## PaHfO4 (space group No. 13)
r2SCAN meta-GGA results
density: 9.88 g/cm³
energy above competing phases: 54 meV/atom
cohesive energy: 7.78 eV/atom

## Sr3SiO (space group No. 185)
HSE06 hybrid DFT results
computed least direct gap: 1.57 eV
computed band gap with spin-orbit coupling: 1.46 eV
density: 3.92 g/cm³
energy above competing phases: 56 meV/atom
observed: Sr3SiO (Pnma): band gap 0.84 eV (powder, diffuse reflectance)

## Y3AuO6 (space group No. 65)
a learned potential, harmonic, on a structure that the potential relaxed and DFT didn't results
lowest optical phonon at Γ (negative if imaginary) by a learned potential: 26 cm⁻¹
highest phonon at Γ without the LO shift by a learned potential: 720 cm⁻¹
lowest phonon among the waves that double the cell (negative if imaginary) by a learned potential: -31 cm⁻¹
most imaginary phonon (negative, or 0 if there is none) by a learned potential: -31 cm⁻¹
top of the phonon spectrum by a learned potential: 733 cm⁻¹

## W3P (space group No. 121)
r2SCAN meta-GGA results
net moment: 0.0 μB/atom